* TiP2O6F2 [P-3]: SevenNet-l3i5+D3(BJ) (machine-learned potential) volume per atom 13 Å^3/atom
* BaSnS<sub>3</sub> [#99]: SevenNet-l3i5 (machine-learned potential) volume per atom 28 Å^3/atom
* SrMg<sub>5</sub>Se<sub>6</sub> [#12]: PET-OMAD-S (machine-learned potential) volume per atom 22 Å^3/atom
* V<sub>2</sub>OH<sub>4</sub> [#12]: HISS volume per atom 7 Å^3/atom
* Sr<sub>3</sub>PtAlIn<sub>2</sub>Sn<sub>2</sub> [#38]: DFT-PBEsol volume per atom 26 Å^3/atom
* MgMn<sub>2</sub>O<sub>8</sub> [#164]: r2SCAN+rVV10 volume per atom 13 Å^3/atom
* AgBi<sub>3</sub>Te<sub>4</sub> [#139]: MACE-MPA-0 (machine-learned potential) volume per atom 33 Å^3/atom
* PtGaGe [F-43m]: DFT-PBEsol volume per atom 18 Å^3/atom
* Ti6Ni3AgAl2 [I4mm]: EAM (force field) volume per atom 16 Å^3/atom
* Zn<sub>2</sub>GaNO<sub>2</sub> [#36]: r2SCAN+D4 volume per atom 12 Å^3/atom
* BaGaAlS<sub>4</sub> [#125]: PET-OMAD-S+D3(BJ) (machine-learned potential) volume per atom 24 Å^3/atom
* Cd<sub>3</sub>ZnSTe<sub>2</sub>Se [#6]: PET-OMat-S+D3(BJ) (machine-learned potential) volume per atom 29 Å^3/atom
* tetragonal zircon BiVO<sub>4</sub>: PET-OMat-S+D3(BJ) (machine-learned potential) volume per atom 15 Å^3/atom [experimental value: volume = 14.63 Å³/atom (diffraction)]
* CaY<sub>2</sub>O<sub>4</sub> [#227]: DFT-HSE06 volume per atom 16 Å^3/atom
* NbTi<sub>2</sub>Te<sub>6</sub> [#12]: rev-vdW-DF2 volume per atom 27 Å^3/atom
* PdCu2 [I4/mmm]: DFT-PBEsol volume per atom 12 Å^3/atom
* AgO [P42/mmc]: DFT-HSE06 volume per atom 15 Å^3/atom [experimental value: AgO (C2/c): volume = 13.33 Å³/atom (diffraction)]
* Zr<sub>2</sub>RhAu<sub>6</sub> [#12]: PET-OMat-S (machine-learned potential) volume per atom 18 Å^3/atom
* CsRbIn<sub>2</sub>O<sub>2</sub> [#1]: DFT (LDA) volume per atom 24 Å^3/atom
* IrW3O8 [Immm]: DFT-r2SCAN volume per atom 11 Å^3/atom
* Ga<sub>6</sub>Te<sub>4</sub>SeS [#8]: rVV10 volume per atom 29 Å^3/atom
* Mn<sub>3</sub>Al [#221]: PET-OMat-S (machine-learned potential) volume per atom 12 Å^3/atom
* ordered Ba<sub>0.25</sub>Ca<sub>0.75</sub>Se [#74]: PET-OMat-S (machine-learned potential) volume per atom 30 Å^3/atom
* Zr<sub>3</sub>Ti<sub>3</sub>Ta<sub>2</sub>N<sub>2</sub> [#69]: DFT-r2SCAN volume per atom 16 Å^3/atom